ErRhTe (#216) | DFT-PBE | cell volume per atom 22.8 Å³/atom
Y₃Mg₃Ga₂Si (#174) | DFT-r2SCAN | cell volume per atom 22.1 Å³/atom
CsCdAs (#194), compare: structure | RPBE against the same structure | RPBE energy relative to the lower-energy structure reported for its trial -11 meV/atom
SrB2S4 (R-3) | DFT-r2SCAN | calculated minimum direct band gap 3.32 eV
Co(ClO₄)₂ (#148) | r2SCAN+rVV10 (remark: the magnetic order is undecided) | net magnetization 0.27 μB/atom
GdTcO₄Br₂ (#119) | r2SCAN+rVV10 | ρ_calc 4.44 g/cm³ | energy above the convex hull of competing phases -60 meV/atom | cohesive energy 5.16 eV atom⁻¹
Pd3Pt3Ga2Si (P-62m) | DFT-PBE | modulus of rigidity 41.3 GPa | Young's modulus 115 GPa
A-site-ordered perovskite LaCu₃Fe₄O₁₂ | DFT-r2SCAN | maximum local magnetic moment 3.37 μB | volume magnetization μ0M 0.82 T | abs(P(EF)) 93 %; vs measured: ordered moment = 4.03 μB (for Fe, 50 K, neutron powder diffraction)